Na8Ti3SnO12 (space group C2) by MACE-MPA-0 (machine-learned potential) -> maximum phonon frequency at Γ (simulation cell) 620.3 cm-1
GaS (space group #187) by MACE-MPA-0+D3(BJ) (machine-learned potential) -> average volume per atom 22 Å³/atom; vs experiment: GaS (P63/mmc): volume 21.57 Å³/atom (diffraction)
TaNbS2Te2 (space group P-6m2), neutral Nb interstitial, 24-atom cell, from the pure elements by PBE+D3(BJ) -> E_f -0.7 eV
In2SSe (space group #160), ultrathin sheet, 2 layers by r2SCAN+D3(BJ) -> reciprocal of the direction-averaged inverse hole effective mass 4.977 m0
chalcopyrite As2SnZn (space group #122), (1 1 0)-oriented surface, 4.1 Å film by DFT-HSE06 -> theoretical band gap 1.6 eV; vs experiment: bulk As2SnZn (chalcopyrite, I-42d): band gap 0.73 eV (300 K)
HfO8TaTi2 (space group #12) by SevenNet-0 (machine-learned potential) -> average volume per atom 12 Å³/atom
InN (space group #216), (1 1 0)-oriented surface, 14.1 Å film by DFT (LDA) -> electron affinity 5.2 eV; vs experiment: InN (P63mc): electron affinity 5.8 eV (approximate value)
Mg3Zn3S2Se3Te (space group Pm) by DFT (LDA) (remark: doubtful: it includes the strain energy of another functional's geometry) -> enthalpy of mixing ΔH_mix from the Pm end members Zn6S2Se3Te and Mg6S2Se3Te 21.06 meV/atom
SSeTi (space group #160), ultrathin sheet, 3 layers by PBE+D3(BJ) (remark: doubtful: the smearing may have much effect on the result) -> valence band maximum below the vacuum level 6.1 eV
CoRh (space group #166), (11-20)-oriented surface, 7.8 Å film by DFT-PBE -> density of states within about 0.2 eV of the Fermi energy 1.435 states/eV per atom, spin polarization near the Fermi level -26.92 %, maximum spin magnetic moment on a single atom 2.003 Bohr magnetons
monoclinic Ag2CO3, (0 0 1)-oriented surface, 4.9 Å film by DFT-PBE (remark: doubtful: it includes the strain energy of another functional's geometry) -> surface energy per unit area 0.4 J/m2
Al2GaP3 (space group #44), (0 1 0)-oriented surface, 17.4 Å film by DFT-PBEsol -> valence band maximum below the vacuum level 5.5 eV
NiCu (space group P-6m2), (11-20) surface, 6.2 Å film by DFT-PBEsol -> WF 4.7 eV
HgS2Zn (space group #160), (11-20)-oriented surface, 7.9 Å film by AM05 -> surface energy per unit area 0.3 J/m2
AlInP2 (space group #156), substitutional lead impurity at the aluminum site, 1 in 9 by PET-OMat-S (machine-learned potential) -> ΔE_sub 2.0 eV
InGaAlP3 (space group Imm2), (010) surface, 6.0 Å film by DFT-PBEsol -> valence band maximum below the vacuum level 5.4 eV
SbScSeTe2 (space group #160), substitutional bismuth impurity at the tellurium site (next to 3 Sc), 1 in 14 by PET-OMAD-S (machine-learned potential) (remark: doubtful: it includes the strain energy of another functional's geometry) -> ΔE_sub 1.8 eV
orthorhombic N2SiZn (space group #33), (1 0 0)-oriented surface, 13.1 Å film by DFT-PBEsol -> theoretical band gap 2.1 eV
CNTiV (space group #160), neutral missing carbon atom, 28-atom cell, from the pure elements by r2SCAN+rVV10 (remark: doubtful: it includes the strain energy of another functional's geometry) -> E_f 0.8 eV
SnPb2Si3Ge6 (space group P31m), neutral Pb-on-Si antisite (next to 3 Ge and 1 Pb), 36-atom cell, from the pure elements by DFT-r2SCAN -> E_f 0.0 eV
As3GaIn2 (space group #156), neutral missing arsenic atom (next to 3 Ga and 1 In), 24-atom cell by DFT-r2SCAN -> average nearest-neighbor outward relaxation at the defect site -0.096 angstrom, max. displacement of host atoms 0.776 angstrom
CoGeRuSi (space group #4) by SevenNet-l3i5 (machine-learned potential) -> average volume per atom 13 Å³/atom
N3NbTa2 (space group #190), (10-10)-oriented surface, 4.5 Å film by DFT (LDA) -> theoretical band gap 0.0 eV
Pt4Se10Sn (space group #12), ultrathin sheet, 1 layer by DFT (LDA) -> electron affinity 4.8 eV
Sb2SeTe2 (space group R3m), sheet, 2 layers by rev-vdW-DF2 (remark: doubtful) -> valence band maximum below the vacuum level 4.7 eV
AlN5Sc3Y (space group #44) by SevenNet-l3i5+D3(BJ) (machine-learned potential) -> average volume per atom 11 Å³/atom
Mg2S3SeZn2 (space group #156), (11-20)-oriented surface, 3.9 Å film by PBE0@PBE -> theoretical band gap 4.7 eV
HfSi4V (space group #38), (0 1 0)-oriented surface, 5.4 Å film by DFT-PBE -> WF 4.6 eV
hexagonal Gd2O3 (space group P-3m1) by DFT-PBEsol -> a-axis length 3.702 angstrom, c 5.835 angstrom
hcp Cu (space group #194), (0001)-oriented surface, 4.1 Å film by DFT-PBEsol -> density of states within about 0.2 eV of the Fermi energy 0.343 states/eV per atom
CGe3 (space group #156), neutral carbon on the germanium site (next to 3 C), 36-atom cell by GFN1-xTB (tight binding) -> density of states within about 0.4 eV of the Fermi energy 0.333 states/eV per atom
KNO3 phase IV (space group Pnma), (010) surface, 7.9 Å film by PBEsol+D3 -> surface energy per unit area 0.5 J/m2